1. InMn<sub>3</sub>C (Pm-3m, no. 221): r2SCAN meta-GGA (remark: without LO-TO splitting) top optical phonon 633 cm⁻¹
2. Zn2GeSiN4 (P21): HSE06 hybrid DFT electronic permittivity 4.86, refractive index 2.20, birefringence 0.025, reflectance below the gap 0.141, electronic polarisability 11.6 Å³ per formula unit
3. cobaltite (cobalt arsenic sulfide), hole transport: HSE06 with spin–orbit coupling Seebeck coefficient at 300 K (doping 1e+18 per cm³) 581 μV/K, Seebeck coefficient at 300 K (doping 1e+19 per cm³) 384 μV/K, Seebeck coefficient at 300 K (doping 1e+20 per cm³) 201 μV/K, Seebeck coefficient at 300 K (doping 1e+21 per cm³) 72 μV/K
4. manganese gallium oxide (I-4, no. 82): r²SCAN+U mean phonon frequency (Mn) 191 cm-1, mean phonon frequency (Ga) 249 cm-1, mean phonon frequency (O) 466 cm-1
5. mullite-type Al<sub>4</sub>Bi<sub>2</sub>O<sub>9</sub>: r2SCAN meta-GGA mean on site force constant (Bi) 258 N/m, mean on site force constant (Al) 371 N/m, mean on site force constant (O) 257 N/m
6. IrScGe (Pnma, no. 62): HSE06 with spin–orbit coupling undoped Seebeck coefficient (a, 300 K) -57 μV/K, undoped Seebeck coefficient (a, 600 K) -104 μV/K, undoped Seebeck coefficient (a, 900 K) -134 μV/K, undoped Seebeck coefficient (b, 300 K) -35 μV/K, undoped Seebeck coefficient (b, 600 K) -40 μV/K, undoped Seebeck coefficient (b, 900 K) -38 μV/K
7. PtCaGe<sub>2</sub> (Immm, no. 71): r²SCAN with spin–orbit coupling (remark: The undoped crystal's own electrons and holes change the coefficient by 10 μV/K or more up to 10²¹ per cm³ at 300 K, up to 10²¹ at 600 K and up to 10²¹ at 900 K, and the second set's often at heavier doping and lower temperature too. Those values, of which some even have their sign reversed, hang on the overlap, and on giving electrons and holes the same relaxation time. HSE06 gives these bands no gap) undoped Seebeck coefficient (c, 300 K) -15 μV/K, undoped Seebeck coefficient (c, 600 K) -25 μV/K, undoped Seebeck coefficient (c, 900 K) -33 μV/K
8. Rh<sub>3</sub>CaB<sub>2</sub> (P6/mmm, no. 191): r2SCAN meta-GGA volume 13 Å³ per atom [measured: volume 12.98 Å³/atom (diffraction)]
9. ZnMgBa<sub>2</sub>As<sub>4</sub> (I-4m2, no. 119): r²SCAN+rVV10 (remark: has imaginary modes; without LO-TO splitting) top optical phonon 316 cm⁻¹
10. monteponite (cadmium(II) oxide), calculated at 300 K: r2SCAN meta-GGA median free path (heat carriers) 72 nm, median speed (heat carriers) 2.4 km/s, median lifetime (heat carriers) 27 ps
11. V<sub>2</sub>AuS<sub>4</sub> (Imm2, no. 44): r2SCAN meta-GGA mean phonon frequency 263 cm-1, Debye temperature of the mean phonon frequency 505 K, widest phonon gap 19 cm-1, zero point energy 48.9 meV/atom, isochoric specific heat at 298 K 0.351 J/(g K)
12. Sc<sub>7</sub>CoBr<sub>12</sub> (R-3, no. 148), hole transport: HSE06 with spin–orbit coupling Seebeck coefficient at 600 K (doping 1e+18 per cm³) 372 μV/K, Seebeck coefficient at 600 K (doping 1e+19 per cm³) 512 μV/K, Seebeck coefficient at 600 K (doping 1e+20 per cm³) 361 μV/K, Seebeck coefficient at 600 K (doping 1e+21 per cm³) 160 μV/K
13. CoZnCa<sub>4</sub>Si<sub>4</sub>O<sub>14</sub> (P-4, no. 81): r²SCAN+U (remark: without LO-TO splitting) top optical phonon 1026 cm⁻¹
14. double perovskite TaLa<sub>2</sub>LiO<sub>6</sub>, hole transport: r²SCAN with spin–orbit coupling Seebeck coefficient at 900 K (doping 1e+18 per cm³) 870 μV/K, Seebeck coefficient at 900 K (doping 1e+19 per cm³) 672 μV/K, Seebeck coefficient at 900 K (doping 1e+20 per cm³) 473 μV/K, Seebeck coefficient at 900 K (doping 1e+21 per cm³) 275 μV/K
15. CrAgOF<sub>4</sub> (P-1, no. 2): r²SCAN+U (remark: without LO-TO splitting) top optical phonon 528 cm⁻¹
16. Nd<sub>2</sub>CuS<sub>2</sub>O<sub>14</sub>Te<sub>2</sub> (P-1, no. 2): r2SCAN meta-GGA vibrational free energy (50 K) 78 meV/atom, vibrational free energy (100 K) 76 meV/atom, vibrational free energy (200 K) 65 meV/atom, vibrational free energy (298 K) 47 meV/atom, vibrational free energy (600 K) -41 meV/atom, vibrational free energy (1000 K) -211 meV/atom
17. germanium monoselenide (R-3m, no. 166), hole transport: r²SCAN with spin–orbit coupling (remark: The undoped crystal's own electrons and holes change the coefficient by 10 μV/K or more up to 10¹⁹ per cm³ at 300 K, up to 10²⁰ at 600 K and up to 10²⁰ at 900 K, and the second set's often at heavier doping and lower temperature too. Those values, of which some even have their sign reversed, hang on the gap, and on giving electrons and holes the same relaxation time. r2SCAN usually makes a gap too narrow. HSE06 gives these bands a gap of 0.23 eV) Seebeck coefficient at 300 K (doping 1e+18 per cm³) -83 μV/K, Seebeck coefficient at 300 K (doping 1e+19 per cm³) 181 μV/K, Seebeck coefficient at 300 K (doping 1e+20 per cm³) 88 μV/K
18. Ga2O3 (Pbcn), at 600 K: r2SCAN meta-GGA lattice thermal conductivity 4.9 W/(m K), isotopically pure lattice thermal conductivity 4.9 W/(m K), lattice thermal conductivity in 100 nm grains 4.1 W/(m K), lattice thermal diffusivity 1.2 mm²/s, isochoric heat capacity 4.06 MJ/(m³ K), heat capacity weighted anharmonic linewidth percent of frequency 4.7
19. trimagnesium diborate (Pnnm, no. 58), electrons as charge carriers: r²SCAN with spin–orbit coupling highest power factor over relaxation time (300 K) 2.9 ×10¹⁰ W/(m K² s), highest power factor over relaxation time (600 K) 8.0 ×10¹⁰ W/(m K² s), highest power factor over relaxation time (900 K) 15 ×10¹⁰ W/(m K² s)
20. BiLa<sub>3</sub>Te<sub>3</sub> (R-3, no. 148), hole transport: HSE06 with spin–orbit coupling Seebeck coefficient at 900 K (doping 1e+18 per cm³) -51 μV/K, Seebeck coefficient at 900 K (doping 1e+19 per cm³) 192 μV/K, Seebeck coefficient at 900 K (doping 1e+20 per cm³) 240 μV/K, Seebeck coefficient at 900 K (doping 1e+21 per cm³) 72 μV/K
21. Ag2PtF6 (R-3): r²SCAN+rVV10 nearest neighbours (Pt–F) 1.95 Å, nearest neighbours (Ag–F) 2.45 Å
22. BaMnAs<sub>2</sub>O<sub>8</sub> (C2/m, no. 12), calculated at 300 K: r²SCAN+U lattice thermal conductivity (a) 2.2 W/(m K), lattice thermal conductivity (b) 3.7 W/(m K), lattice thermal conductivity (c) 1.5 W/(m K)
23. BiSrLi (Pnma, no. 62), hole transport: r²SCAN with spin–orbit coupling (remark: The undoped crystal's own electrons and holes change the coefficient by 10 μV/K or more up to 10¹⁸ per cm³ at 600 K and up to 10¹⁹ at 900 K, and the second set's often at heavier doping and lower temperature too. Those values hang on the gap, and on giving electrons and holes the same relaxation time. r2SCAN usually makes a gap too narrow. HSE06 gives these bands a gap of 0.50 eV) highest power factor over relaxation time (with a coefficient of at least 100 microvolt per K, 300 K) 2.8 ×10¹⁰ W/(m K² s)
24. tetragonal spinel cadmium manganite, calculated at 600 K: r²SCAN+U median free path (heat carriers) 11 nm, median speed (heat carriers) 2.8 km/s, median lifetime (heat carriers) 4.7 ps